First-principles data

1. rhombohedral Li2Ag (space group R3m, rhombohedral): GGA-PBE lattice constant a 2.964 Å, lattice constant c 20.82 Å, density 3.829 g/cm³, mean distance to the nearest neighbour 2.797 Å, shortest distance between two atoms 2.797 Å
2. Y2Ga2AlInN6 (space group P1): HSE06@PBE theoretical band gap 3.53 eV
3. hexagonal ZrRu2 (space group P63/mmc, hexagonal), (10-10) facet, 8.9 Å thick: r²SCAN work function 3.89 eV
4. monoclinic Pb6S3SeTe2 (space group P2/m, monoclinic), (110) facet, 3.8 Å thick: LDA (remark: doubtful: it includes the strain energy of another functional's geometry) surface energy 0.63 J/m²
5. triclinic CsKAs2F12 (space group P-1, triclinic), substitutional Si on the As site, 25% Si doping: LDA net spin moment of the cell 1 μB, largest spin moment on one atom 0.172 μB
6. trigonal WSiC2 (space group P3m1, trigonal), substitutional B on the Si site (site 1 of 3), 16.7% B doping: GGA-PBEsol lattice constant a 3.070 Å, lattice constant c 16.42 Å, mean distance from the doped site to its 4 nearest neighbours 1.779 Å, change in volume per atom -2.841 %
7. cubic Co3Au (space group Pm-3m, cubic): EAM (force field) shear modulus (Hill average) 53.16 GPa, Young's modulus (Hill average) 144.7 GPa, elastic constant C11 211.7 GPa, elastic constant C12 154.7 GPa, elastic constant C44 80.58 GPa, Poisson's ratio (Hill average) 0.361
8. NiAs-type BiNi, (10-10) facet, 7.1 Å thick: PW91 (remark: doubtful: it includes the strain energy of another functional's geometry) surface energy 0.65 J/m²
9. Na3Ag2F5 (space group Immm), (010) surface, 4.9 Å film: GGA-PBE ionization potential 5.19 eV
10. tetragonal TiCo (space group P4/mmm, tetragonal): GGA-PBEsol (remark: doubtful) shear modulus (Hill average) 53.54 GPa, Young's modulus (Hill average) 146.2 GPa, Poisson's ratio (Hill average) 0.365, longitudinal speed of sound in a polycrystal 5.994 km/s, transverse speed of sound in a polycrystal 2.762 km/s, elastic Debye temperature 397.8 K [measured: TiCo (Pm-3m): shear modulus 54 GPa, Young's modulus 143 GPa, Debye temperature 400 K (from elastic constants, quoted from Siethoff)]
11. simple cubic As: MACE-MPA-0 (machine-learned potential) volume 20.2 Å³ per atom [measured: As (R-3m): volume 21.30 Å³/atom (4 K, diffraction)]
12. orthorhombic CuSbS2 (space group Pmn21, orthorhombic): GGA-PBE density of states within about 0.2 eV of the Fermi level 0.101 states/eV per atom
13. orthorhombic Fe3Ni2 (space group Fmmm, orthorhombic): GGA-PBEsol density of states within about 0.2 eV of the Fermi level 1.011 states/eV per atom, spin polarisation near the Fermi level -17.55 %, largest spin moment on one atom 2.403 μB [measured: Fe0.6Ni0.4 (alloy, Fm-3m): ordered moment 2.44 μB (polycrystal, for Fe, 298 K, disordered, neutron scattering)]
14. rock salt GeC (space group Fm-3m, cubic): r2SCAN+rVV10 volume 10.2 Å³ per atom
15. orthorhombic NbMo (space group Cmmm, orthorhombic), (100) facet, 9.6 Å thick: GGA-PBEsol work function 3.83 eV
16. B2Al3P4As (space group R3m), Ge substituting for P (site 2 of 4), 1 in 16: GGA-PBEsol (remark: doubtful) substitution energy 0.62 eV
17. monoclinic HfO2 (space group P21/c, monoclinic), (010) facet, 10.3 Å thick: GGA-PBE (remark: doubtful: it includes the strain energy of another functional's geometry) surface energy 2.56 J/m²
18. trigonal CaMg2Sb2 (space group P-3m1, trigonal), (10-11) facet, 17.7 Å thick: r²SCAN electron affinity 3.98 eV
19. Be3ZnSTeSe2 (space group Cm): PW91 mean electron effective mass 0.30 electron masses
20. trigonal ordered Cd0.5Zn0.5S (space group P3m1, trigonal), (11-20) facet, 3.9 Å thick: HSE06@PBE theoretical band gap 3.57 eV
21. monoclinic Pb3Se2Te (space group P21/m, monoclinic), (010) facet, 6.6 Å thick: GGA-PBEsol electron affinity 4.09 eV
22. orthorhombic LiBiI4 (space group Imma, orthorhombic), (110) facet, 12.5 Å thick: SCAN electron affinity 4.42 eV
23. tetragonal V5S4 (space group I4/m, tetragonal), (110) facet, 12.5 Å thick: AM05 density of states within about 0.2 eV of the Fermi level 0.877 states/eV per atom
24. tetragonal Li4NH (space group I41/a, tetragonal), (001) facet, 7.4 Å thick: r²SCAN electron affinity 1.21 eV